First-principles data

Formula  Symmetry  Case  expt.  Method  Remark  Result
As4Ga8NP3  #160  -  -  GFN1-xTB (tight binding)  -  volume 22.0 Å³ per atom
Ga3In2Sb6Ti  #25  -  -  DFT-PBEsol  -  net magnetic moment 0.08 μB per atom
dhcp aluminum  #194  +1% biaxial strain in the (0001) plane  unstrained Al (Fm-3m): volume 16.60 Å³/atom (diffraction)  EAM (force field)  -  volume 16.6 Å³ per atom
Mo3Se5S  -  sheet  -  DFT (LDA)  doubtful  ionization potential 5.78 eV
MgZnW2O8  P2  +1.2% uniaxial strain along [001]  -  DFT-PBEsol  -  volume 11.0 Å³ per atom
AuNa2  #140  -  -  DFT-r2SCAN  -  density of states within about 0.2 eV of the Fermi level 0.288 states/eV per atom
AuAlO2  R-3m  -  -  MACE-MPA-0 (machine-learned potential)  -  shear modulus (Hill average) 72.17 GPa; Young's modulus (Hill average) 189.0 GPa; elastic constant C11 270.8 GPa; elastic constant C12 103.5 GPa; elastic constant C13 85.48 GPa; elastic constant C33 418.0 GPa
FeNi  #166  -  -  SevenNet-l3i5 (machine-learned potential)  -  energy relative to the P4/mmm structure 64.15 meV/atom
HInO2  #31  -  optical gap 3.7 eV (at an unstated temperature, by diffuse reflectance, on a powder)  HSE06@PBE  -  computed smallest direct gap 3.787 eV
As2CaZn2  #164  -  volume 21.03 Å³/atom (diffraction)  PET-MAD-S 1.6 (machine-learned potential)  -  volume 20.8 Å³ per atom
Au3Sn  Fm-3m  on the lattice of Au3Pb  -  DFT-PBEsol  without LO-TO splitting  highest zone-center phonon frequency 93 cm⁻¹
MoSeTe  #186  +0.5% biaxial strain in the (0001) plane  -  PBE+D2  -  volume 23.0 Å³ per atom
B4MnV  #47  +1.2% biaxial strain in the (100) plane  -  MACE-MPA-0 (machine-learned potential)  -  volume 7.7 Å³ per atom
titanium aluminide  #63  -  TiAl (P4/mmm): formation enthalpy -72.81 kJ/mol  PET-OMat-S (machine-learned potential)  -  formation energy -0.36 eV per atom
magnesium sulphide  #186  +1.2% biaxial strain in the (0001) plane  unstrained MgS (cubic, Fm-3m): density 2.68 g/cm³ (298 K)  DFT (LDA)  -  lattice constant a 4.020 Å; lattice constant c 12.70 Å; density 2.107 g/cm³; mean distance to the nearest neighbour 2.431 Å; shortest distance from Mg to its first shell of neighbours 2.427 Å; longest distance from Mg to its first shell of neighbours 2.440 Å
CuPt-type In0.5Ga0.5P  -  +2% biaxial strain in the (0001) plane  unstrained In0.5Ga0.5P (alloy, F-43m): highest zone-centre phonon 372 cm⁻¹ (infrared transmission)  DFT (LDA)  without LO-TO splitting  highest zone-center phonon frequency 355 cm⁻¹
PbZn3Se2Te2  Cm  -  -  DFT-PBEsol  -  formation energy -0.39 eV per atom
WVC2  Pmm2  -1.5% biaxial strain in the (100) plane  -  PET-MAD-S 1.6 (machine-learned potential)  -  energy relative to the unstrained cell 9.321 meV/atom; mean in-plane stress, positive in tension -10.18 GPa
Mg5Se6Zn  #65  -  -  MACE-MPA-0 (machine-learned potential)  -  volume 20.6 Å³ per atom
GeCSi10  Cm  +2.25% shear strain between [010] and [001]  -  PET-MAD-S 1.6 (machine-learned potential)  -  energy relative to the unstrained cell 1.332 meV/atom; shear stress 1.021 GPa
ordered In0.5Ga0.5Se  #156  -  -  HSE06@PBE  -  computed band gap 0.97 eV
ordered Hf0.5Zr0.25Ti0.25Se2  #111  -  -  DFT-HSE06  -  computed smallest direct gap 1.024 eV
AlIn2P3  #119  -  -  MACE-MPA-0 (machine-learned potential)  -  bulk modulus 79 GPa
epsilon-FeSi-type nickel monosilicide  -  +1.6% biaxial strain in the (001) plane, other dimensions held  -  DFT (LDA)  -  density of states within about 0.2 eV of the Fermi level 0.329 states/eV per atom; energy relative to the unstrained cell 7.525 meV/atom; mean in-plane stress, positive in tension 6.569 GPa
ordered Cd0.5Zn0.5S0.5Se0.5  #25  -  -  Stillinger-Weber (force field)  without LO-TO splitting  highest zone-center phonon frequency 430 cm⁻¹
ordered Sn0.25Si0.25Ge0.5  #166  +2.25% biaxial strain in the (0001) plane  -  AM05  -  density of states within about 0.2 eV of the Fermi level 0.150 states/eV per atom
SnTe4Zr  #115  -  -  DFT-PBEsol  -  density of states within about 0.2 eV of the Fermi level 0.564 states/eV per atom
monoclinic aluminium niobate  -  -3% biaxial strain in the (001) plane  -  DFT-PBE  -  computed band gap 3.67 eV
pyrite-type platinum diphosphide  -  -  volume 15.40 Å³/atom (diffraction)  DFT (LDA)  -  volume 15.2 Å³ per atom
rutile nickel(II) fluoride  -  +3% biaxial strain in the (001) plane, other dimensions held  -  CHGNet 0.3.0 (machine-learned potential)  -  lowest optical phonon at the zone centre (negative if imaginary) 69.02 cm⁻¹
BiCa2O6Ta  #87  -  -  DFT-PBE  doubtful: it includes the strain energy of another functional's geometry  formation energy -2.46 eV per atom
AgBiO12Ta4  #2  -  -  SevenNet-0 (machine-learned potential)  -  volume 18.6 Å³ per atom